DFT results

Within MACE-MPA-0 (machine-learned potential), Cs2BeO2 (I4/mmm) is found to have a V/N of 26 Å³ per atom.

Within DFT-PBEsol, InCd₂AuS₄ (#121) is found to have a V/N of 24 Å³ per atom.

Al₄Ni (#166) was studied in SevenNet-l3i5 (machine-learned potential), where its V/N equals 15 Å³ per atom.

AgYS₂ (#19) was studied in DFT-PBEsol, where its V/N equals 21 Å³ per atom.

Within DFT-HSE06, chalcopyrite silver gallium selenide (#122) is found to have a V/N of 25 Å³ per atom. As measured, it has a volume of 24.26 Å³/atom (diffraction).

ordered Ga₀.₇₅Al₀.₂₅As₀.₇₅P₀.₂₅ (#160) was studied in DFT-PBEsol, where its V/N equals 22 Å³ per atom.

PtHfSi (#216) (+1% uniaxial deformation along [001]) was studied in PET-MAD-S 1.6 (machine-learned potential), where its V/N equals 19 Å³ per atom. When unstrained PtHfSi (Pnma) is measured, the volume is 15.91 Å³/atom (diffraction).

Within DFT-r2SCAN, GaRh₅CoMo (#47) is found to have a V/N of 13 Å³ per atom.

GaK₄Br₅ (#79) (biaxial ε∥ = +2%, (001) plane) was studied in DFT-r2SCAN, where its V/N equals 37 Å³ per atom.

Within AM05, lithium orthotantalate (#121) is found to have a V/N of 12 Å³ per atom. As measured, Li3TaO4 (C2/c) has a volume of 9.39 Å³/atom (diffraction).

Sc₃Cd₃P₃SeS₂ (#8) was studied in DFT (LDA), where its V/N equals 25 Å³ per atom.

Within SCAN+rVV10, TiRuGe (P63/mmc) is found to have a V/N of 14 Å³ per atom.

Within TM, ordered AlAs₀.₆Sb₀.₄ (#44) (biaxial ε∥ = +2%, (001) plane) is found to have a V/N of 25 Å³ per atom.

ReSrGe (#129) was studied in GAM, where its V/N equals 25 Å³ per atom.

Within r2SCAN+rVV10, indium arsenide (#129) is found to have a V/N of 24 Å³ per atom. In experiments on InAs (F-43m), the volume is 27.79 Å³/atom (diffraction).

Within DFT-PBEsol, Sc₃S₂ (#166) (-1.2% uniaxial deformation along [0001]) is found to have a V/N of 19 Å³ per atom.

Within PET-OMAD-S (machine-learned potential), ordered MgS₀.₅Te₀.₅ (#156) (biaxial ε∥ = +0.75%, (0001) plane) is found to have a V/N of 28 Å³ per atom.

Ir₄TiMg₃ (#123) was studied in SevenNet-0 (machine-learned potential), where its V/N equals 15 Å³ per atom.

Within DFT-PBEsol, GaAlP2 (P3m1) (+2% uniaxial strain along [11-20]) is found to have a V/N of 20 Å³ per atom.

Within SOGGA, Ru₂LaBGe₂ (#123) is found to have a V/N of 16 Å³ per atom.

Within GFN1-xTB (tight binding), In₄NP₂As (#160) is found to have a V/N of 24 Å³ per atom.

Within PET-OMat-S (machine-learned potential), InTi₂C MAX phase (biaxial ε∥ = +2.4%, (10-10) plane) is found to have a V/N of 16 Å³ per atom.

calcium orthostannate (#55) was studied in PBEsol+D3, where its V/N equals 13 Å³ per atom. As measured, it has a volume of 13.02 Å³/atom (diffraction).

Within r2SCAN+SOC, CuNb₄Sc (#123) is found to have a V/N of 18 Å³ per atom.

Within PET-OMat-S (machine-learned potential), Cd3MoN4 (Pmn21) is found to have a V/N of 16 Å³ per atom.

Cu₃Ag₂Ta (#99) (8 GPa) was studied in DFT-PBEsol, where its V/N equals 14 Å³ per atom.

MoCs₂Cl₄Br₂ (#139) was studied in PET-OMat-S (machine-learned potential), where its V/N equals 35 Å³ per atom.

InZnCoZr (#216) was studied in vdW-DF3-opt1, where its V/N equals 16 Å³ per atom.

lithium thiogallate (#115) was studied in PBEsol+D3(BJ), where its V/N equals 19 Å³ per atom. As measured, LiGaS2 (Pna21) has a volume of 19.90 Å³/atom (diffraction).

ZnHg₂SnTe₄ (#25) was studied in MACE-MPA-0 (machine-learned potential), where its V/N equals 38 Å³ per atom.

Within DFT (LDA), ZrNi2Zn3 (P6/mmm) is found to have a V/N of 13 Å³ per atom.

Within HISS, Ge₃C (#166) (biaxial ε∥ = +2.4%, (0001) plane) is found to have a V/N of 17 Å³ per atom.